Formula & Symmetry & Case & expt. & Method & Remark & Calculated band gap [eV] \\
\hline
Bi2O2Te & I4/mmm & - & - & PBE+D3(BJ) & - & 0.00 \\
trigonal MoReS$_{3}$Se & P3m1 & [1-100] axis strained uniaxially by +3% & - & r2SCAN meta-GGA & - & 0.00 \\
MgSn5O6 & Cm & at 3 GPa & - & PBE+D3(BJ) & - & 0.41 \\
hexagonal copper monoxide & P6$_{3}$mc & - & - & HSE06 hybrid DFT & - & 0.00 \\
hexagonal WTaTe$_{4}$ & P-6m2 & - & - & DFT-LDA & - & 0.00 \\
GeSSe & - & sheet & - & optB88-vdW & - & 0.00 \\
cubic TiGeO$_{4}$ & F-43m & at a pressure of 3 GPa & - & DFT (PBEsol) & - & 4.53 \\
rhombohedral In$_{2}$Ga$_{3}$N$_{5}$ & R3m & sheared by +4.5% between the [1-100] and [11-20] axes & In2Ga3N5 (alloy, P63mc): band gap 2.05 eV (film, optical transmission) & DFT-LDA & doubtful: the gap is so narrow that the bands may be crossed or inverted & 0.09 \\
costibite cobalt sulfoantimonide & Pmn2$_{1}$ & ε$_{biax}$ = -3% in the (100) plane & CoSbS (Pbca): band gap 0.69 eV (undoped, from high-temperature resistivity, Arrhenius fit of resistivity) & DFT (PBEsol) & - & 0.00 \\
hexagonal titanium(IV) oxide & P6$_{4}$22 & - & TiO2 (phase not stated): band gap 3.2 eV (bulk) & HSE06 hybrid DFT & - & 5.07 \\
hexagonal tin monocarbide & P6$_{3}$mc & - & - & DFT (PBE) & - & 0.66 \\
In2AlAsSb2 & Imm2 & +3.6% biaxial strain in the (100) plane & - & PBE+D3(BJ) & - & 0.00 \\
arsenic & - & 2D slab, +1% in-plane uniaxial strain perpendicular to the shortest lattice vector & - & DFT-LDA & doubtful: the gap is so narrow that the bands may be crossed or inverted & 0.05 \\
rhombohedral Al$_{2}$PSb & R3m & ε$_{biax}$ = -0.5% in the (10-10) plane & - & HSE06 hybrid DFT & - & 1.11 \\
orthorhombic PdSeS & Pca2$_{1}$ & ε$_{biax}$ = +1.6% in the (001) plane & unstrained PdSeS (alloy, Pbca): band gap 0.65 eV & rev-vdW-DF2 & - & 0.00 \\
PbO & Pmn21 & +1.5% biaxial strain in the (010) plane, other dimensions held & unstrained PbO (tetragonal alpha-PbO, P4/nmm): band gap 1.9 eV (optical measurement) & HSE06@PBE & - & 2.64 \\
rhombohedral NiCu$_{3}$ & R-3m & - & Cu0.75Ni0.25 (alloy, Fm-3m): band gap 0 eV (metallic, no gap) & DFT-LDA & - & 0.00 \\
tetragonal BaCaZr$_{2}$O$_{6}$ & P4/mmm & - & - & r2SCAN meta-GGA & - & 3.77 \\
SnGeSi6 & P-42m & at 6 GPa & - & PBE0 & - & 1.30 \\
In3GaPSb3 & Pmm2 & - & - & DFT (PBEsol) & - & 0.00 \\
cubic TiNbC$_{2}$ & Fd-3m & - & - & DFT (PBE) & - & 0.00 \\
Hf3SiO8 & P2/m & at 12 GPa & - & HSE06@PBE & - & 5.08 \\
2H-silver aluminium oxide & - & at a pressure of 8 GPa & AgAlO2 (orthorhombic β, Pna21) at ambient pressure: band gap 2.95 eV & HSE06 hybrid DFT & - & 3.01 \\
Cd5SeTe4 & I-4 & - & Cd5SeTe4 (alloy, F-43m): band gap 1.43 eV (photoluminescence) & HSE06@PBE & - & 1.41 \\
GaSc3O6 & R-3 & - & - & DFT-LDA & - & 4.06 \\
NbWAl6 & P4/mmm & - & - & r2SCAN+SOC & - & 0.00 \\
tetragonal Fe$_{2}$Ni$_{2}$N & P4/mmm & ε$_{biax}$ = +2.4% in the (001) plane & - & DFT (PBE) & - & 0.00 \\
trigonal magnesium germanium nitride & P3m1 & - & MgGeN2 (Pna21): band gap 4.28 eV (film, optical transmittance) & HSE06@PBE & - & 1.47 \\
γ-trisilicon tetranitride & Fd-3m & - & band gap 4.8 eV (cubic spinel, powder, soft X-ray absorption and emission spectroscopy) & HSE06@PBE & - & 4.76 \\
AlB4N3As2 & Cm & at 3 GPa & - & rev-vdW-DF2 & doubtful: the gap is so narrow that the bands may be crossed or inverted & 0.03 \\
hexagonal Ti$_{6}$AlBSb & P-6 & - & - & DFT-LDA & - & 0.00 \\
CuPt-ordered InAlP2 & R3m & - & Al0.5In0.5P (alloy, F-43m): smallest direct gap 2.61 eV (film, 6e+17 carriers per cm³, p-type cladding layer in laser structure, photoreflectance) & HSE06@PBE & - & 2.06 \\